{"formula": "AuSn4", "case": "(001) film, about 10 Å thick, with In for the outermost Sn", "xc": "DFT-r2SCAN", "electronic density of states near the Fermi level (within about 0.2 eV) [states/eV per atom]": 0.391}
{"formula": "Sn2SiGe3", "sg": "P3m1", "case": "Sb substituting for Sn (next to 3 Ge and 1 Si), 1 in 8", "xc": "LAK", "remark": "doubtful: it includes the strain energy of another functional's geometry", "energy of substitution [eV]": 0.6}
{"formula": "In2PSb", "sg": "R3m, No. 160", "case": "(11-20)-oriented surface, 6.7 Å thick", "xc": "DFT-PBE", "EA [eV]": 4.4}
{"formula": "CoPt2Ni", "sg": "Pmmm, No. 47", "case": "(110)-oriented surface, 6.5 Å thick", "xc": "DFT-r2SCAN", "remark": "doubtful: it includes the strain energy of another functional's geometry", "surface energy per unit area [J/m2]": 1.8}
{"formula": "Sn3Si", "sg": "P3m1, No. 156", "xc": "PET-OMAD-S (machine-learned potential)", "volume per atom [Å³ per atom]": 31}
{"formula": "MgZn4S5", "case": "(11-20) film, ca. 8 Å thick, in the ordered crystal's own setting, outermost S sites occupied by Te", "xc": "HSE06@PBE", "calculated band gap [eV]": 3.1}
{"formula": "CaPbMg4S6O24", "sg": "P-3", "xc": "DFT (LDA)", "remark": "doubtful: it includes the strain energy of another functional's geometry", "mixing energy relative to CaMg2S3O12 and PbMg2S3O12 in the P63/m structure [meV atom⁻¹]": -2.533}
{"formula": "Cs5Sr2BiSb2", "sg": "I4mm", "xc": "DFT-PBE", "formation energy from the elements [eV/atom]": -0.6}
{"formula": "BiSbTe3", "sg": "R3m, No. 160", "case": "sheet, thickness of 3 layers", "xc": "optB86b-vdW", "remark": "doubtful", "EA [eV]": 4.5}
{"formula": "LiI", "sg": "P63mc", "case": "(10-10) surface, 11.9 Å film", "xc": "DFT-PBE", "calculated band gap [eV]": 4.4, "measured": "LiI (P63mc): optical gap = 6.12 eV (film, exciton spectrum)"}
{"formula": "Ti3W3Al2C4", "sg": "P-3m1, No. 164", "case": "V(W)⁰ (3-fold site), 48 atoms per supercell, pure elements as reference", "xc": "DFT-PBEsol", "remark": "doubtful: it includes the strain energy of another functional's geometry", "defect formation enthalpy ΔHf [eV]": 2.7}
{"formula": "In3Al2P5", "sg": "I-4m2", "xc": "DFT-PBEsol", "remark": "doubtful", "one-third of the trace of the high-frequency dielectric tensor": 9.881, "mean long-wavelength refractive index": 3.143}
{"formula": "B2 ZrRu", "case": "(110)-oriented surface, 4.6 Å thick", "xc": "DFT (LDA)", "work function φ [eV]": 4.3}
{"formula": "TiWRu2", "sg": "P4/mmm, No. 123", "case": "(110)-oriented surface, 10.4 Å thick", "xc": "DFT (LDA)", "calculated band gap [eV]": 0.0}
{"formula": "ZrTiN2", "sg": "R-3m, No. 166", "case": "V(Ti)⁰, supercell of 28 atoms", "xc": "DFT (LDA)", "electronic density of states near the Fermi level (within about 0.4 eV) [states/eV per atom]": 0.279}
{"formula": "KLaTi2O6", "sg": "I-42m, No. 121", "xc": "PBE0", "calculated Eg (direct) [eV]": 4.223}